ScN (space group #225), using the InN cell parameters | PBE | bulk modulus: 115 GPa; vs experiment: ScN (Fm-3m): bulk modulus 221 GPa (powder, synchrotron XRD in a diamond anvil cell to 53.9 GPa)
BaO<sub>2</sub> (space group #62) | PBEsol | atomic volume: 16.1 Å³/atom; vs experiment: BaO2 (I4/mmm): volume 16.52 Å³/atom (diffraction)
LiBiO<sub>2</sub> (space group #166) | PBEsol | atomic volume: 13.3 Å³/atom; vs experiment: LiBiO2 (Ibam): volume 14.51 Å³/atom (diffraction)
GeTe (space group F-43m) | PBE | atomic volume: 39.2 Å³/atom; vs experiment: GeTe (Fm-3m): volume 27.27 Å³/atom (diffraction)
WO3 (space group Cmcm), +2.4% biaxial strain in the (010) plane, other dimensions held | PBE | energy difference ΔE with respect to the unstrained lattice: 19.13 meV/atom | average in-plane stress (tensile positive): 8.748 GPa
ordered Ga<sub>1.5</sub>Al<sub>0.5</sub>O<sub>3</sub> (space group #8), +1.5% isotropic strain within the (001) plane | PBEsol | calculated band gap E<sub>g</sub>: 2.49 eV; vs experiment: Ga1.5Al0.5O3 (alloy, monoclinic beta, C2/m): band gap 5.15 eV (film, XPS energy loss onset)
KLiS (space group #194) | r2SCAN | polycrystalline shear modulus in the Voigt-Reuss-Hill approximation: 21.81 GPa | isotropic Young's modulus in the Voigt–Reuss–Hill (VRH) scheme: 52.52 GPa | elastic stiffness constant C<sub>11</sub>: 68.81 GPa | elastic stiffness constant C<sub>12</sub>: 16.90 GPa | elastic stiffness constant C<sub>13</sub>: 15.33 GPa
ordered Ga<sub>0.5</sub>Al<sub>0.5</sub>P<sub>0.5</sub>Sb<sub>0.5</sub> (space group #25), using the GaAlAsSb cell parameters | PBE | bulk modulus: 43 GPa
ordered Hf<sub>0.5</sub>Ti<sub>0.5</sub>O<sub>2</sub> (space group #8) | r2SCAN | a: 12.74 angstrom | unit cell dimension b: 3.863 angstrom | lattice parameter c: 6.746 angstrom | ρ: 6.080 g/cm3 | mean nearest-neighbour distance: 1.908 angstrom | conventional-cell β: 107.2 deg; vs experiment: Hf0.5Ti0.5O2 (Pbcn): density 7.21 g/cm³
NiTiCl<sub>6</sub> (space group #146) | rev-vdW-DF2 | total magnetic moment per atom: 0.25 μ_B/atom
CsMo<sub>2</sub>O<sub>6</sub> (space group #227) | optB86b-vdW (remark: doubtful: it includes the strain energy of another functional's geometry) | E<sub>f</sub>: -2.23 eV/atom
VIr<sub>2</sub>NiSi<sub>4</sub> (space group #123) | PBE | atomic volume: 12.7 Å³/atom
YAl<sub>3</sub>N<sub>4</sub> (space group #156), using the ScAl<sub>3</sub>N<sub>4</sub> cell parameters | PBEsol | min. optical phonon freq. at Γ (imag. as negative): 71.67 cm^-1 | average high-frequency dielectric constant: 5.769 | n<sub>∞</sub> (orientational average): 2.402 | n<sub>e</sub> − n<sub>o</sub>: -0.120
Sb2Se3 (space group C2/m) | PBEsol (remark: doubtful: it includes the strain energy of another functional's geometry) | E<sub>f</sub>: -0.22 eV/atom; vs experiment: Sb2Se3 (Pnma): formation enthalpy -30.5 kcal/mol (298 K, high-temperature calorimetry)
Y<sub>2</sub>Sc<sub>2</sub>InN<sub>5</sub> (space group #160) | r2SCAN | electron band mass: 0.38 m_0
SnSe, free-standing 2D crystal | HSE06@PBE | ionization potential: 4.32 eV
CdCl2 (space group R-3m), +1.5% shear strain between [0001] and [1-100] | LDA | calculated band gap E<sub>g</sub>: 3.06 eV; vs experiment: unstrained CdCl2 (R-3m): band gap 6.4 eV (single crystal, near-normal-incidence reflectance)
TaVMoC<sub>2</sub> (space group #160), uniaxial [1-100] strain of +4.5% | r2SCAN | electronic DOS in a window of about ±0.2 eV centered on the Fermi energy: 0.622 states/eV per atom | energy difference ΔE with respect to the unstrained lattice: 23.86 meV/atom | uniaxial stress σ (positive in tension): 14.84 GPa
ordered Ge<sub>0.25</sub>Si<sub>0.75</sub> (space group #42) | LAK | calculated smallest valence-to-conduction band gap at the same k-point: 0.918 eV
GaTe, free-standing 2D crystal, in-plane ε<sub>xx</sub> = ε<sub>yy</sub> = +3% | MACE-MPA-0+D3(BJ) (machine-learned potential) | min. optical phonon freq. at Γ (imag. as negative): 44.05 cm^-1
Ni<sub>7</sub>Al<sub>2</sub>Ge<sub>2</sub> (space group #187), -0.75% isotropic strain within the (0001) plane | PBE | electronic DOS in a window of about ±0.4 eV centered on the Fermi energy: 0.511 states/eV per atom
NaNbSeS (space group P-6m2), -0.75% uniaxial strain along [0001] | LDA | reciprocal of the direction-averaged inverse hole effective mass: 0.644 m_0 | energy difference ΔE with respect to the unstrained lattice: 0.482 meV/atom | uniaxial stress σ (positive in tension): -0.909 GPa
trigonal PtBi<sub>2</sub> (space group #157) | PBE | a: 6.685 angstrom | lattice parameter c: 6.300 angstrom | ρ: 12.53 g/cm3 | mean nearest-neighbour distance: 2.813 angstrom; vs experiment: a = 6.571, c = 6.171 Å (trigonal layered, noncentrosymmetric P31m, single crystal, single-crystal X-ray diffraction); PtBi2 (pyrite, Pa-3): density 13.526 g/cm³ (298 K)
Ta<sub>3</sub>Ge<sub>4</sub>Si<sub>2</sub> (space group #21), uniaxial [001] strain of +1% | PBEsol | electronic DOS in a window of about ±0.2 eV centered on the Fermi energy: 0.393 states/eV per atom | energy difference ΔE with respect to the unstrained lattice: 1.882 meV/atom | uniaxial stress σ (positive in tension): 4.051 GPa
MgSn<sub>5</sub>O<sub>6</sub> (space group #8), +2.4% [010] uniaxial strain, lateral dimensions fixed | PBE | reciprocal of the direction-averaged inverse hole effective mass: 1.165 m_0 | energy difference ΔE with respect to the unstrained lattice: 4.658 meV/atom | uniaxial stress σ (positive in tension): 3.514 GPa
GaAl<sub>2</sub>N<sub>3</sub> (space group #8), Cm site ordering, fraction of unlike pairs = 44% | LAK (remark: doubtful: it includes the strain energy of another functional's geometry) | energy difference ΔE with respect to the Cm arrangement having 39% dissimilar-atom pairs: 1.097 meV/atom
PbCaZr2O6 (space group I-42m) | PBE | reciprocal of the direction-averaged inverse hole effective mass: 1.418 m_0
Hf4ZnSi (space group I422), +1% uniaxial strain along [110] | PBE | a: 6.641 angstrom | lattice parameter c: 5.241 angstrom | ρ: 11.60 g/cm3 | mean nearest-neighbour distance: 2.763 angstrom | distance from zinc to the closest atom in its first coordination shell: 2.620 angstrom | maximum first-shell bond length around zinc: 2.841 angstrom
CsKHCl (space group #99), uniaxial [001] strain of +1.2% | optB88-vdW | electron band mass: 0.86 m_0
GeTiO<sub>3</sub> (space group #99) | PBEsol (remark: without LO-TO splitting) | highest phonon wavenumber at q = 0 (without LO–TO splitting): 815 cm^-1
Ge<sub>2</sub>BiAsTe<sub>5</sub> (space group #156), P3m1 site ordering, fraction of unlike pairs = 10% | rev-vdW-DF2 | ρ: 6.761 g/cm3 | mean nearest-neighbour distance: 2.948 angstrom | a: 4.238 angstrom | lattice parameter c: 33.70 angstrom
CuInSTe (space group #24) | PET-OMat-S (machine-learned potential) (remark: without LO-TO splitting) | highest phonon wavenumber at q = 0 (without LO–TO splitting): 259 cm^-1